Hf3HgN (Pm-3m) by r2SCAN meta-GGA → ΔHf -0.8 eV atom⁻¹
YAu8 (I4/mmm, No. 139) by r2SCAN meta-GGA → ΔHf -0.3 eV atom⁻¹
Li2MoAgB4 (P-6m2, No. 187) by r²SCAN+rVV10 → ΔHf -0.3 eV atom⁻¹
CuIn3 (Cmcm, No. 63) by r2SCAN meta-GGA → ΔHf 0.0 eV atom⁻¹
ZrRuAs (P-62m) by r2SCAN meta-GGA → ΔHf -0.9 eV atom⁻¹
Ta2Ni3Ge (P63/mmc, No. 194) by r2SCAN meta-GGA → ΔHf -0.4 eV atom⁻¹
Na4BaTe2 (R-3m) by r²SCAN+rVV10 → ΔHf -1.0 eV atom⁻¹
Na2LiP (Cmcm, No. 63) by r²SCAN+rVV10 → ΔHf -0.5 eV atom⁻¹
MgAlSi (Pnma, No. 62) by r2SCAN meta-GGA → ΔHf 0.0 eV atom⁻¹
BePO2N (Cc, No. 9) by r²SCAN+rVV10 → ΔHf -2.1 eV atom⁻¹
BaPt2B2 (I4/mmm, No. 139) by r2SCAN meta-GGA → ΔHf -0.4 eV atom⁻¹
SrMg3Tl (I4mm) by r2SCAN meta-GGA → ΔHf -0.2 eV atom⁻¹
ScVB4 (Cmmm, No. 65) by r2SCAN meta-GGA → ΔHf -0.8 eV atom⁻¹
NaCu3S (P4/nmm, No. 129) by r²SCAN+rVV10 → ΔHf -0.4 eV atom⁻¹
PbPdF6 (R-3m, No. 166) by r²SCAN+rVV10 → ΔHf -2.0 eV atom⁻¹
Mg6PdCd2 (P-62m) by r2SCAN meta-GGA → ΔHf -0.2 eV atom⁻¹
HfAu4 (I4/m, No. 87) by r2SCAN meta-GGA → ΔHf -0.4 eV atom⁻¹
K3Ba2Cu2 (P-6m2, No. 187) by DFT (PBEsol) → ΔHf 0.0 eV atom⁻¹
ThSiTe (I4/mmm) by r²SCAN+rVV10 → ΔHf -1.0 eV atom⁻¹
Pb2FeVO6 (Pm, No. 6) by r²SCAN+U → ΔHf -1.8 eV atom⁻¹
HfAl4 (I4/m, No. 87) by r2SCAN meta-GGA → ΔHf -0.2 eV atom⁻¹
SnP2S7 (C2, No. 5) by r²SCAN+rVV10 → ΔHf -0.3 eV atom⁻¹
Ba3O2(CN2) (P-3m1) by HSE06+D3 → ΔHf -1.8 eV atom⁻¹
ScRuAs (P-62m, No. 189) by r2SCAN meta-GGA → ΔHf -1.1 eV atom⁻¹
SrSeS (Ima2, No. 46) by HSE06+D3 → ΔHf -1.6 eV atom⁻¹
PbO (lead(II) oxide) (P21/c, No. 14) by r²SCAN+rVV10 → ΔHf -1.2 eV atom⁻¹ [expt.: PbO (P4/nmm): formation enthalpy = -219.4 kJ/mol (298 K, Kubaschewski thermochemical tables)]
La2ZnAs4 (P-4m2) by r²SCAN+rVV10 → ΔHf -1.1 eV atom⁻¹
MoGa2 (I4/mmm) by r2SCAN meta-GGA → ΔHf 0.1 eV atom⁻¹
La2RuH4 (I4/mmm, No. 139) by r2SCAN meta-GGA → ΔHf -0.6 eV atom⁻¹
Hf6CoTe2 (P-62m) by r²SCAN+rVV10 → ΔHf -0.5 eV atom⁻¹
ZnBeGe2N4 (Pc) by r²SCAN+rVV10 → ΔHf -0.6 eV atom⁻¹
Ba3WO6 (tribarium tungstate) (P21/c, No. 14) by HSE06 hybrid DFT → ΔHf -2.7 eV atom⁻¹